Computed values

compound  space group  case  method  remark  result  observed
NiCuSb2  P-3m1  +2% biaxial strain in the (11-20) plane  HSEsol  -  calculated E<sub>g</sub> 0.0 eV  -
Al1 B4 N5  Imm2, no. 44  -  r2SCAN meta-GGA  doubtful  conduction-band effective mass 0.40 m_e  -
Cu2 S1 Si1 Te3 Zn1  Cm, no. 8  -  DFT (PBEsol)  -  Hill-averaged shear modulus G<sub>H</sub> 28.33 GPa; VRH-averaged elastic modulus E 74.20 GPa; VRH Poisson's ratio 0.309; longitudinal wave velocity of the polycrystalline aggregate 4.287 km/s; polycrystalline transverse sound velocity 2.252 km/s; Θ<sub>D</sub> (elastic) 261.4 K  -
B2 VRu  Pm-3m  -  WC  -  electronic density of states near the Fermi level (within about 0.4 eV) 1.615 states/eV per atom  -
ordered GaP<sub>0.5</sub>Sb<sub>0.5</sub>  R3m, no. 160  biaxial ε<sub>∥</sub> = +2.4%, (0001) plane  HSE06 hybrid DFT  -  calculated E<sub>g</sub> 0.2 eV  -
lithium hydride (LiH)  R3m, no. 160  biaxial ε<sub>∥</sub> = -1.5%, (0001) plane  DFT (PBEsol)  without LO-TO splitting  highest optical phonon frequency at Γ 1140 cm-1  unstrained LiH (Fm-3m): highest zone-centre phonon = 590.4 cm⁻¹ (zone-centre TO phonon)
Rh2ZnGe  P4/mmm  -  DFT-LDA  -  E<sub>form</sub> -0.5 eV per atom  -
Cu1 La1 O2  P6<sub>3</sub>/mmc, no. 194  -  OFR2  -  conduction-band effective mass 0.85 m_e  -
In1 Pt4 Sr1  F-43m, no. 216  -  DFT (PBEsol)  -  electronic density of states near the Fermi level (within about 0.2 eV) 0.342 states/eV per atom; Hill-averaged shear modulus G<sub>H</sub> 56.29 GPa; VRH-averaged elastic modulus E 150.8 GPa; C<sub>11</sub> 216.0 GPa; C<sub>12</sub> 126.2 GPa; C<sub>44</sub> 65.46 GPa  -
RbLiBr2  Immm  -  r2SCAN+D3(BJ)-ATM  -  wavenumber of the lowest-lying optical phonon at the Brillouin zone centre (negative if imaginary) 30.56 cm-1; one-third of the trace of the high-frequency dielectric tensor 2.635; directionally averaged long-wavelength refractive index 1.623  -
magnesium germanium diarsenide (MgGeAs<sub>2</sub>)  Pna2<sub>1</sub>, no. 33  -  HSE06 hybrid DFT  -  E<sub>form</sub> -0.3 eV per atom  -
Al1 As3 In4 N2  R3m, no. 160  -  SCAN+rVV10  doubtful: it includes the strain energy of another functional's geometry  E<sub>form</sub> 0.0 eV per atom  -
Ag1 Au4 Ba2 Sb3  P-4m2, no. 115  -  r2SCAN+SOC  -  E<sub>form</sub> -0.6 eV per atom  -
Ca1 La1 Ru2 Sn2  P4mm, no. 99  biaxial ε<sub>∥</sub> = +1.5%, (001) plane  PBEsol+DMFT  -  largest long-lived d-shell local moment in the paramagnetic state 0.050 Bohr magnetons; maximum instantaneous local moment of a d shell 1.457 Bohr magnetons; quasiparticle mass enhancement 1.079  -
Ge1 Zn2  Fm-3m, no. 225  constrained to the Zn<sub>2</sub>Si lattice  r2SCAN meta-GGA  -  average distance from each atom to its closest neighbor 2.529 Å; mean distance d<sub>avg</sub> of the 8 nearest atoms from the Ge site 2.529 Å  -
ordered PbSe<sub>0.5</sub>Te<sub>0.5</sub>  R-3m, no. 166  biaxial ε<sub>∥</sub> = +3%, (0001) plane  CHGNet 0.3.0 (machine-learned potential)  -  mean atomic volume 33 Å^3/atom  -
Cd3 Co2 Ni1  P4/mmm, no. 123  -  PET-OMat-S (machine-learned potential)  -  E<sub>form</sub> 0.3 eV per atom  -
Cu3 In2 Ni1  P-3m1, no. 164  -  r2SCAN meta-GGA  -  wavenumber of the lowest-lying optical phonon at the Brillouin zone centre (negative if imaginary) 77.21 cm-1  -
WO3  P4/nmm  -  DFT (PBEsol)  -  mean atomic volume 14 Å^3/atom  volume = 13.83 Å³/atom (diffraction)
B1 Hg2 Li1 Se4  I-4, no. 82  (001)-plane biaxial strain: +3%, cell clamped out of plane  r2SCAN meta-GGA  doubtful  ε<sub>s</sub> 21  -
O5 Sc2 Sr2  C2/m, no. 12  at a pressure of 10 GPa  r2SCAN meta-GGA  -  wavenumber of the lowest-lying optical phonon at the Brillouin zone centre (negative if imaginary) 130.1 cm-1; one-third of the trace of the high-frequency dielectric tensor 3.974; directionally averaged long-wavelength refractive index 1.993  -
Cd2 Hg1 Se6 Zn3  P3m1, no. 156  constrained to the Cd<sub>2</sub>HgZn<sub>3</sub>S<sub>6</sub> lattice  ωB97X  -  calculated E<sub>g</sub> 6.0 eV  -
Co3 Y2 Zn1  R-3m, no. 166  -  PET-OMat-S (machine-learned potential)  -  wavenumber of the lowest-lying optical phonon at the Brillouin zone centre (negative if imaginary) 90.01 cm-1  -
Cl6 K1 Pb2 Tl1  R3, no. 146  biaxial ε<sub>∥</sub> = +2%, (10-10) plane  HSE06 hybrid DFT  -  calculated E<sub>g</sub> 3.9 eV  -
ordered MoGe<sub>0.5</sub>Si<sub>1.5</sub>  Amm2, no. 38  -  MS1  -  calculated E<sub>g</sub> 0.0 eV  -
Nb2 O12 Sc5  C2/m, no. 12  (100)-plane biaxial strain: -1.5%, cell clamped out of plane  r2SCAN meta-GGA  without LO-TO splitting  highest optical phonon frequency at Γ 817 cm-1  -
Hg1 Mg1 N4 Th2  Pmm2, no. 25  -  r2SCAN meta-GGA  -  mean atomic volume 16 Å^3/atom  -
Mo1 Nb3 W4  Cm, no. 8  (001)-plane biaxial strain: +1.5%, cell clamped out of plane  HSE06 hybrid DFT  -  electronic density of states near the Fermi level (within about 0.2 eV) 0.436 states/eV per atom; energy relative to the unstrained structure 13.27 meV/atom; average in-plane stress (tensile positive) 8.296 GPa  -
β-gallium monosulfide  -  -2.25% strain applied along the [0001] axis  r2SCAN50  -  calculated smallest valence-to-conduction band gap at the same k-point 5.079 eV  unstrained GaS (P63/mmc): smallest direct gap = 2.92 eV (modulated reflectance at room temperature)
chalcopyrite magnesium silicon arsenide  -  -  DFT (PBEsol)  -  mean atomic volume 23 Å^3/atom  -
P2 Sc1 Si2 Zr1  P4mm, no. 99  -  DFT (PBEsol)  -  E<sub>form</sub> -0.8 eV per atom  -
Cu1 P1 Sr1  F-43m, no. 216  -  DFT (PBEsol)  -  E<sub>form</sub> -0.4 eV per atom  -